| crystal | symmetry | expt. | functional | transverse speed of sound in a polycrystal [km/s] | elastic Debye temperature [K] |
|---|---|---|---|---|---|
| zirconium tantalum carbide (ZrTa₃C₄) | Pm-3m | - | PBEsol | 4.250 | 622.7 |
| InGa2P3 | I-4m2 | - | PBEsol | 3.154 | 373.9 |
| Rb3KBr4 | Pm-3m | - | PET-OMAD-S (machine-learned potential) | 1.480 | 144.9 |
| wurtzite lithium iodide | - | LiI (Fm-3m): transverse speed of sound 1.608 km/s (isotropic speed); LiI (rocksalt, Fm-3m): Debye temperature 178 K (from elastic constants, low-temperature limit) | PBEsol | 1.140 | 120.8 |